{"compound": "CoSn2", "space_group": "I4/mcm", "method": "r2SCAN", "volume [Å³ per atom]": 18.1, "expt.": "volume = 18.42 Å³/atom (diffraction)"}
{"compound": "CdMg2O6W", "space_group": "R3", "method": "HSE06", "volume [Å³ per atom]": 11.4}
{"compound": "F48Ga7MnTa8", "space_group": "P1", "method": "PBE0", "volume [Å³ per atom]": 20.0}
{"compound": "NTa2Zr", "space_group": "P4/nmm", "method": "r2SCAN", "volume [Å³ per atom]": 15.2}
{"compound": "Ag7Br48Cs16Nd8Ni", "space_group": "I4/mmm", "method": "HSEsol", "volume [Å³ per atom]": 35.8}
{"compound": "Ca2MnIrO6", "space_group": "P21/c", "method": "r2SCAN", "volume [Å³ per atom]": 10.9}
{"compound": "TaSe2", "space_group": "P-6m2", "method": "r2SCAN+D4", "volume [Å³ per atom]": 22.6, "expt.": "TaSe2 (P63/mmc): volume = 21.67 Å³/atom (diffraction)"}
{"compound": "Ca7N9NbSi2", "space_group": "P-1", "method": "r2SCAN", "volume [Å³ per atom]": 13.8}
{"compound": "HoLiO8W2", "space_group": "P2/c", "method": "r2SCAN", "volume [Å³ per atom]": 12.1}
{"compound": "BiTeTl3", "space_group": "P2_1/m", "method": "r2SCAN+rVV10", "volume [Å³ per atom]": 33.9}
{"compound": "AgInTe2", "space_group": "I-42d", "system": "non-spin-polarized", "method": "r2SCAN+rVV10", "volume [Å³ per atom]": 33.4, "expt.": "AgInTe2 (I-42d): volume = 33.02 Å³/atom (diffraction)"}
{"compound": "K2HfF6", "space_group": "Fm-3m", "method": "r2SCAN", "volume [Å³ per atom]": 17.0}
{"compound": "Ga2I6Zr", "space_group": "R-3", "method": "r2SCAN+D4", "volume [Å³ per atom]": 38.6}
{"compound": "Ta2ZnB", "space_group": "P63/mmc", "method": "r2SCAN", "volume [Å³ per atom]": 15.0}
{"compound": "IrPt", "space_group": "R-3m", "method": "r2SCAN", "volume [Å³ per atom]": 14.8}
{"compound": "Cu6GdIO8", "space_group": "Fm-3m", "method": "r2SCAN+U", "volume [Å³ per atom]": 12.6}
{"compound": "YSiTe3", "space_group": "P-31m", "method": "r2SCAN+rVV10", "volume [Å³ per atom]": 33.3}
{"compound": "K2Ga4O7", "space_group": "P-31m", "method": "r2SCAN", "volume [Å³ per atom]": 11.9}
{"compound": "HgMg2Te3", "space_group": "Cmc2_1", "method": "r2SCAN", "volume [Å³ per atom]": 34.4}
{"compound": "ZrPdSn", "space_group": "F-43m", "method": "r2SCAN+rVV10", "volume [Å³ per atom]": 21.2, "expt.": "volume = 21.05 Å³/atom (diffraction)"}
{"compound": "Bi2S2Te", "space_group": "R3m", "method": "HSE06+D3", "volume [Å³ per atom]": 26.9}
{"compound": "Ag5Al7Ca", "space_group": "Imm2", "method": "r2SCAN", "volume [Å³ per atom]": 17.7}
{"compound": "CaFeLaNiO6", "space_group": "Pc", "method": "r2SCAN", "volume [Å³ per atom]": 11.0}
{"compound": "Hg2Se3Zn", "space_group": "Cc", "method": "r2SCANh", "volume [Å³ per atom]": 26.8}